First-principles data

1. AuGaS$_2$ (No. 187): DFT-LDA volume per atom 21.0 Å³/atom
2. ordered In$_{0.5}$Al$_{0.5}$N (No. 156): PBE+D3(BJ) volume per atom 13.0 Å³/atom
3. CuPt-ordered InAlP2 (R3m): DFT (PBE) volume per atom 23.5 Å³/atom
4. ordered Ta$_{0.75}$Nb$_{0.25}$C (No. 69): SevenNet-l3i5 (machine-learned potential) volume per atom 11.3 Å³/atom
5. BiScO$_3$ (No. 62): SevenNet-l3i5 (machine-learned potential) volume per atom 13.4 Å³/atom; vs expt.: BiScO3 (C2): volume 13.73 Å³/atom (diffraction)
6. ordered W$_{0.5}$Mo$_{0.5}$SSe (No. 156), biaxially strained by -4.5% in the (0001) plane: DFT-LDA volume per atom 16.9 Å³/atom
7. K$_4$ZnP$_2$ (No. 166), biaxially strained by +1% in the (0001) plane: DFT (PBEsol) volume per atom 33.8 Å³/atom; vs expt.: unstrained K4ZnP2 (R-3m): volume 34.53 Å³/atom (diffraction)
8. PtNiSi$_2$ (No. 31), ε_[010] = -0.5%, uniaxial: SevenNet-0 (machine-learned potential) volume per atom 13.8 Å³/atom
9. SnSi$_2$O$_6$ (No. 5), biaxially strained by +1.2% in the (010) plane: DFT (PBE) volume per atom 15.2 Å³/atom
10. SiO$_2$ (No. 15): CHGNet 0.3.0+D3(BJ) (machine-learned potential) volume per atom 14.2 Å³/atom; vs expt.: SiO2 (P3221): volume 12.57 Å³/atom (diffraction)
11. MoCo (No. 221): RPBE volume per atom 13.8 Å³/atom
12. In$_3$Al$_2$BAs$_6$ (No. 8): SevenNet-0 (machine-learned potential) volume per atom 24.4 Å³/atom
13. Cu2InGaSe4 (I-42m), +2.25% uniaxial strain along [001]: AM05 volume per atom 23.7 Å³/atom
14. ordered Sc$_{0.5}$Al$_{0.5}$N (No. 166): RPBE volume per atom 10.1 Å³/atom
15. beta-FeB (No. 62): DFT (PBE) (remark: doubtful) volume per atom 8.2 Å³/atom; vs expt.: volume 8.23 Å³/atom (300 K, diffraction)
16. PbSrNF (No. 160): PBE+SOC volume per atom 21.5 Å³/atom
17. CoNi2P3 (Cmc21): DFT (PBE) volume per atom 12.2 Å³/atom
18. ordered Rb$_{0.5}$Na$_{0.5}$O$_4$Br (No. 160): PBE+D3(BJ) volume per atom 21.0 Å³/atom
19. RhCuAl$_4$ (No. 123), at p = 2.5 GPa: DFT (PBEsol) volume per atom 16.1 Å³/atom
20. hexagonal Na3Sb (P63/mmc), +3% uniaxial strain along [1-100]: r2SCAN meta-GGA volume per atom 29.5 Å³/atom; vs expt.: unstrained Na3Sb (P63/mmc): volume 29.48 Å³/atom (diffraction)
21. Ba2SrZr2SnO9 (P3m1), at 8 GPa: PET-OMat-S+D3(BJ) (machine-learned potential) volume per atom 13.9 Å³/atom
22. alpha-MgSO$_4$, biaxially strained by -1.5% in the (001) plane: r2SCAN meta-GGA volume per atom 10.7 Å³/atom; vs expt.: unstrained MgSO4 (Cmcm): volume 10.96 Å³/atom (4 K, diffraction)
23. ZnI$_2$O$_6$ (No. 4), biaxially strained by +1.5% in the (001) plane: AM05 (remark: doubtful: it relaxed to a cell whose proportions differ from the given one's by over 8%) volume per atom 14.1 Å³/atom
24. Ni3PdSi4 (Pm): DFT (PBEsol) volume per atom 12.5 Å³/atom
25. ordered AlAs$_{0.875}$Sb$_{0.125}$ (No. 6), biaxially strained by +1% in the (001) plane: PET-OMat-S (machine-learned potential) volume per atom 24.6 Å³/atom
26. MgCd$_2$Se$_3$ (No. 156), P3m1 configuration, 17% heteroatomic pairs: DFT (PBE) volume per atom 28.9 Å³/atom
27. BiSbSTe$_2$ (No. 160), biaxially strained by +2.4% in the (0001) plane: PBE+D3(BJ) volume per atom 30.0 Å³/atom
28. ordered Ta$_{0.5}$Nb$_{0.5}$Si (No. 166), at p = 12 GPa: r2SCAN meta-GGA volume per atom 15.8 Å³/atom
29. ordered CdSe$_{0.5}$Te$_{0.5}$ (No. 160): Stillinger-Weber (force field) volume per atom 30.7 Å³/atom
30. ordered InSb$_{0.4}$As$_{0.6}$ (No. 5): PET-OMat-S+D3(BJ) (machine-learned potential) volume per atom 31.0 Å³/atom
31. In6P3As2Sb (P-4m2), -3.6% uniaxial strain along [110]: PET-OMAD-S (machine-learned potential) volume per atom 27.5 Å³/atom
32. LiTiV$_2$O$_6$ (No. 8): SevenNet-l3i5 (machine-learned potential) volume per atom 11.1 Å³/atom